GGA-PBEsol gives Ag₃TiF₇ in Cm a lattice constant a of 8.708 Å, a lattice constant b of 7.142 Å, a lattice constant c of 6.010 Å, a density of 5.311 g/cm³, a mean distance to the nearest neighbour of 1.987 Å and a β of the conventional cell of 122.4 °.

HSE06 hybrid DFT gives Cd₅Se₄Te in R3m (-0.5% biaxial strain in the (11-20) plane) a lattice constant a of 4.392 Å, a lattice constant c of 53.71 Å, a density of 5.557 g/cm³, a mean distance to the nearest neighbour of 2.669 Å, a shortest distance from Se to its first shell of neighbours of 2.647 Å and a longest distance from Se to its first shell of neighbours of 2.678 Å.

r2SCAN meta-GGA predicts that Ga₇AlAs₂Sb₆ in Pm (+0.8% biaxial strain in the (001) plane) has a lattice constant a of 8.604 Å, a lattice constant b of 4.302 Å, a lattice constant c of 11.92 Å, a density of 5.252 g/cm³, a mean distance to the nearest neighbour of 2.574 Å and a shortest distance from Sb to its first shell of neighbours of 2.614 Å.

HSE06 hybrid DFT gives Ag2GeTe3 in Cmc21 a lattice constant a of 13.38 Å, a lattice constant b of 7.759 Å, a lattice constant c of 7.289 Å, a density of 5.893 g/cm³, a mean distance to the nearest neighbour of 2.645 Å and a shortest distance from Te to its first shell of neighbours of 2.556 Å.

r2SCAN meta-GGA predicts that KLaTa2O6 in Fm-3m has a lattice constant a of 8.050 Å, a density of 8.096 g/cm³ and a mean distance to the nearest neighbour of 2.179 Å.

r2SCAN meta-GGA predicts that Cd₇HgS₇Se in R3m has a lattice constant a of 4.186 Å, a lattice constant c of 82.09 Å, a density of 5.162 g/cm³ and a mean distance to the nearest neighbour of 2.556 Å.

r2SCAN meta-GGA gives MoPt₄ in I4/mmm a lattice constant a of 2.748 Å, a lattice constant c of 20.17 Å, a density of 19.10 g/cm³ and a mean distance to the nearest neighbour of 2.744 Å.

rev-vdW-DF2 predicts that SnH4 in C2/c has a lattice constant a of 8.885 Å, a lattice constant b of 4.533 Å, a lattice constant c of 8.796 Å, a density of 2.651 g/cm³, a mean distance to the nearest neighbour of 1.720 Å and a β of the conventional cell of 119.8 °. Experimentally, SnH4 (C2/c) has a = 8.874, b = 4.547, c = 8.757 Å (5 K, neutron powder diffraction, on the paper's own axes).

r2SCAN meta-GGA gives In4Cd3 in R-3m (at 4.5 GPa) (remark: doubtful: the k-mesh, or the interpolation on it, may be too coarse) a lattice constant a of 5.043 Å, a lattice constant c of 21.97 Å, a shortest distance from Cd to its first shell of neighbours of 3.081 Å and a longest distance from Cd to its first shell of neighbours of 3.605 Å.

HSE06 hybrid DFT gives Cd₈SeS₃Te₄ in Pm (at 2 GPa) a lattice constant a of 7.555 Å, a lattice constant b of 4.361 Å, a lattice constant c of 14.52 Å, a density of 5.585 g/cm³, a mean distance to the nearest neighbour of 2.628 Å and a shortest distance from S to its first shell of neighbours of 2.514 Å.

r2SCAN meta-GGA gives RuB in P-6m2 (+0.8% uniaxial strain along [11-20]) a lattice constant a of 2.860 Å, a lattice constant c of 2.843 Å, a density of 9.177 g/cm³, a mean distance to the nearest neighbour of 2.179 Å, a shortest distance from B to its first shell of neighbours of 2.179 Å and a longest distance from B to its first shell of neighbours of 2.184 Å. As measured, unstrained RuB (P-6m2) has a = 2.851, c = 2.855 Å (experimental value quoted from the source's ref. 10).

r2SCAN meta-GGA gives Ga₃Al₃As₂Sb₄ in P3m1 a lattice constant a of 4.239 Å, a lattice constant c of 20.99 Å, a density of 4.713 g/cm³ and a mean distance to the nearest neighbour of 2.566 Å.